Calculated properties

SnPtSe2S2, 2D form, ε_biax = +1.5% in plane by HSE06@PBE → valence band maximum below the vacuum level 6.05 eV
tetragonal WMoO6 (No. 99), -1.5% biaxial (001) strain at constant perpendicular cell length by GGA-PBE → energy difference ΔE with respect to the unstrained lattice 10.15 meV atom⁻¹, avg. in-plane stress (+ = tension) -7.218 GPa
orthorhombic FeAsCl (No. 31), at a pressure of 5 GPa by GGA-PBEsol → distance from chlorine to the furthest atom in its first coordination sphere 2.361 Å, ΔV/V_0 -4.590 %
tetragonal Bi2RuAlO6 (No. 123), at a pressure of 8 GPa by HSEsol → calculated electronic band gap 0.00 eV
cubic Pd3Au (No. 221), lattice parameters set to Cu3Au values by PBEsol+SOC (remark: doubtful) → electronic DOS in a window of about ±0.2 eV centered on the Fermi energy 1.106 states/eV per atom
orthorhombic CaFeCoO4 (No. 59) by PBE+U → largest on-site spin moment 4.260 μ_B
CuPt-ordered In2PAs (No. 160) by LDA → mean atomic volume 26.4 A^3/atom
rock salt scandium mononitride by CHGNet 0.3.0 (machine-learned potential) → longitudinal sound velocity v_l (polycrystalline) 7.844 km/s, transverse elastic wave velocity in the polycrystal 3.974 km/s, elastic Debye temperature θ_D 586.5 K [lab value: Debye temperature 721 K]
PbTiCl3I3, sheet, -1.6% biaxial strain in its plane by PW91 (remark: doubtful) → electron affinity χ 4.78 eV
cubic Co3RhAl4 (No. 229), lattice parameters set to Ru3RhAl4 values by GGA-PBE → average distance from each atom to its closest neighbor 2.599 Å, ⟨d⟩ from the Co site to its 8 NNs 2.599 Å
cubic Mg3Cd (No. 221), +2.4% axial strain along [001] at fixed cross-section by CHGNet 0.3.0 (machine-learned potential) → lowest zone-centre optic mode frequency (negative when imaginary) 66.78 1/cm
trigonal GaAlAsSb (No. 156), +1.6% axial strain along [0001] at fixed cross-section by GGA-PBE → average distance from each atom to its closest neighbor 2.562 Å, shortest Sb–X distance (X in the first shell) 2.636 Å, distance from antimony to the furthest atom in its first coordination sphere 2.735 Å
rhombohedral zinc orthotellurate (No. 146) by MACE-MPA-0 (machine-learned potential) → bulk elastic modulus 144 GPa
B31 nickel monosilicide, sheared by +6.75% between the [010] and [100] axes by LDA → electronic DOS in a window of about ±0.2 eV centered on the Fermi energy 0.259 states/eV per atom, energy difference ΔE with respect to the unstrained lattice 24.12 meV atom⁻¹, shear stress τ 9.848 GPa
monoclinic NbTi3Si2Ge2 (No. 6), (001)-plane biaxial strain: -1.5% by r2SCAN+D3(BJ) (remark: doubtful: it includes the strain energy of another functional's geometry) → energy difference ΔE with respect to the unstrained lattice -2.485 meV atom⁻¹
tetragonal Si5C3Ge2 (No. 119), at a pressure of 3 GPa by LDA → mean atomic volume 13.4 A^3/atom
trigonal GaAlN2 (No. 156), -1.5% biaxial (0001) strain at constant perpendicular cell length by MS2 → calculated E_g^dir 2.751 eV
hexagonal IrNiGe (No. 194) by GGA-PBEsol → E_form -0.16 eV/atom
InAl3Se6 (Cm) by r²SCAN → ρ_calc 4.682 g cm⁻³, average distance from each atom to its closest neighbor 2.436 Å, lattice constant a 16.85 Å, cell parameter along the b axis 3.865 Å, lattice parameter c 7.453 Å, lattice angle β of the conventional cell 102.0 °
tetragonal La2Ag2V3O10 (No. 139) by PBE+U → lattice constant a 3.934 Å, lattice parameter c 27.50 Å
trigonal Cd3SSeTe (No. 156), (0001)-plane biaxial strain: +3% by LDA → energy difference ΔE with respect to the unstrained lattice 13.50 meV atom⁻¹, avg. in-plane stress (+ = tension) 2.572 GPa
cubic cesium lead trifluoride (No. 221) by GGA-PBEsol → ρ_calc 5.928 g cm⁻³, average distance from each atom to its closest neighbor 2.604 Å, lattice constant a 4.809 Å, ⟨d⟩ from the F site to its 2 NNs 2.405 Å [lab value: density 6 g/cm³, a = 4.8 Å]
trigonal W4S7Se (No. 156) by SevenNet-l3i5+D3(BJ) (machine-learned potential) → mean atomic volume 17.7 A^3/atom
tetragonal Ti2PtCu (No. 99) by WC → electronic DOS in a window of about ±0.2 eV centered on the Fermi energy 0.645 states/eV per atom, average electron speed at the Fermi level 3.452 10⁵ m/s
rhombohedral Li2PtOsO6 (No. 148) by MACE-MPA-0 (machine-learned potential) (remark: without LO-TO splitting) → highest optical phonon frequency at Γ 653 1/cm
Li2Pd3SSe8 (R-3m) by GGA-PBE → electronic DOS in a window of about ±0.4 eV centered on the Fermi energy 0.457 states/eV per atom
orthorhombic SrPbZr2O6 (No. 25), at a pressure of 7.5 GPa by HSE06@PBE → calculated electronic band gap 4.84 eV
orthorhombic tungsten trisulphide (No. 64) by GGA-PBEsol → calculated electronic band gap 0.64 eV
monoclinic Ti2PdPtSi4 (No. 6) by GGA-PBE (remark: doubtful) → electronic DOS in a window of about ±0.2 eV centered on the Fermi energy 0.299 states/eV per atom
Zn (I-43d) by optB88-vdW → electronic DOS in a window of about ±0.2 eV centered on the Fermi energy 0.319 states/eV per atom
rhombohedral Ag2ZrWS6 (No. 146) by rev-vdW-DF2 → calculated electronic band gap 0.29 eV
TaNbSi2 (R-3m), at 12 GPa by r²SCAN → lattice constant a 3.555 Å, lattice parameter c 17.36 Å, ρ_calc 8.649 g cm⁻³, average distance from each atom to its closest neighbor 2.511 Å, shortest Si–X distance (X in the first shell) 2.511 Å, distance from silicon to the furthest atom in its first coordination sphere 2.512 Å